Calculated properties

gamma TiAl
functional: r2SCAN+rVV10
shear modulus of a randomly oriented polycrystal: 77.5 GPa
polycrystalline Young's modulus E: 191 GPa
Poisson coefficient ν in the isotropic approximation: 0.229
C11: 211 GPa
C12: 63.4 GPa
C13: 83.7 GPa
measured: TiAl (γ, P4/mmm): shear modulus = 70.1 GPa, Young's modulus = 170 GPa (298 K, approximate), Poisson's ratio = 0.238

rhombohedral Bi2Te3 [R-3m]
functional: optB88-vdW
lattice parameter a: 4.449 Å
unit-cell edge length c: 31.474 Å
measured: a = 4.38, c = 30.5 Å (rhombohedral)

chalcopyrite CuGaS2 [I-42d]
functional: r2SCANh
highest Γ-point phonon frequency including LO-TO splitting: 399 1/cm

perovskite GdMnO3
functional: BLYP
ΔHf: -2.73 eV/atom

HT-LiCoO2
functional: rVV10
calculated direct gap Eg^dir: 1.11 eV

TbPO4 [I41/amd]
functional: vdW-DF-cx
lattice parameter a: 6.919 Å
unit-cell edge length c: 6.047 Å
measured: a = 6.932, c = 6.061 Å (xenotime, single crystal, single-crystal X-ray diffraction)

hexagonal Ta4AlC3 [P63/mmc]
functional: optB86b-vdW
B0: 243 GPa
measured: bulk modulus = 260 GPa

rock-salt MgS [Fm-3m]
functional: GGA-PBEsol
remark: without LO-TO splitting
highest Γ-point phonon frequency: 242 1/cm
measured: highest zone-centre phonon = 240 cm⁻¹ (infrared spectroscopy)

NbSe3 [P21/m]
functional: r²SCAN
volume per atom: 22.6 A^3/atom
measured: volume = 21.39 Å³/atom (diffraction)

monoclinic CsBiGeS4 [P21/c]
functional: MS2
ΔHf: -0.74 eV/atom

spinel FeCr2S4 [Fd-3m]
functional: GGA-PBE
volume per atom: 17.3 A^3/atom
measured: volume = 17.83 Å³/atom (diffraction)

monoclinic Al2Mo3O12
functional: PBE0
ΔHf: -2.32 eV/atom

helvite (Be3Mn4Si3O12S)
functional: LDA
remark: in its own antiferromagnetic order
total magnetic moment per atom: 0.00 μ_B/atom

B2 TiCo [Pm-3m]
functional: RPBE
C33: 245 GPa
C44: 68.3 GPa
C66: 68.3 GPa
measured: C44 = 68 GPa (rectangular parallelepiped resonance)

TbVO4 [I41/amd]
functional: LAK
ΔHf: -3.34 eV/atom

cubic BaF2 [Fm-3m]
functional: GGA-PBE
ΔHf: -3.90 eV/atom
measured: formation enthalpy = -4.149 eV/atom (fluorite type, 298 K)